First-principles data

Q: What does r²SCAN+rVV10 give for Pd<sub>2</sub>In<sub>3</sub> (P-3m1, #164)?
A: The bulk elastic modulus is 113 GPa.

Task: estimate the r²SCAN+U result for ferric phosphate (FePO<sub>4</sub>) (Imma, #74).
Answer: bulk elastic modulus 114 GPa
When FePO4 (P3121) is measured, the bulk modulus is 24.2 GPa (high-pressure neutron powder diffraction).

Task: estimate the DFT (r2SCAN) result for AlSiCN (P3m1, #156).
Answer: bulk elastic modulus 217 GPa

Task: estimate the DFT (r2SCAN) result for beta-chromium(III) arsenate.
Answer: bulk elastic modulus 109 GPa

Task: estimate the DFT (r2SCAN) result for MgCdGe<sub>2</sub>As<sub>4</sub> (I-4, #82).
Answer: bulk elastic modulus 60 GPa

Task: estimate the DFT (r2SCAN) result for MgCoNi (Amm2, #38).
Answer: bulk elastic modulus 127 GPa

Q: What does r²SCAN+rVV10 give for Nb<sub>2</sub>PdS<sub>6</sub> (C2/m, #12)?
A: The bulk elastic modulus is 47 GPa.

Task: estimate the r²SCAN+rVV10 result for KAgGeF6 (P312).
Answer: bulk elastic modulus 30 GPa

Task: estimate the r²SCAN+rVV10 result for AgSbTe (Pnma, #62).
Answer: bulk elastic modulus 41 GPa

Q: What does r²SCAN+U give for In<sub>2</sub>Ti<sub>2</sub>O<sub>7</sub> (Fd-3m, #227)?
A: The bulk elastic modulus is 205 GPa.

Q: What does DFT (r2SCAN) give for Ag<sub>2</sub>SiSe<sub>3</sub> (Cmc2<sub>1</sub>, #36)?
A: The bulk elastic modulus is 48 GPa.

Task: estimate the DFT (r2SCAN) result for TiMoAl6 (P4/mmm).
Answer: bulk elastic modulus 134 GPa

Task: estimate the r²SCAN+U result for CuGaTeO6 (P42nm).
Answer: bulk elastic modulus 202 GPa

Task: estimate the DFT (r2SCAN) result for Hf<sub>2</sub>NiGa<sub>3</sub> (R-3m, #166).
Answer: bulk elastic modulus 145 GPa

Q: What does r²SCAN+rVV10 give for CuInSiTe4 (I-4)?
A: The bulk elastic modulus is 34 GPa.

Task: estimate the DFT (r2SCAN) result for AcSiSe<sub>3</sub> (P2<sub>1</sub>/c, #14).
Answer: bulk elastic modulus 41 GPa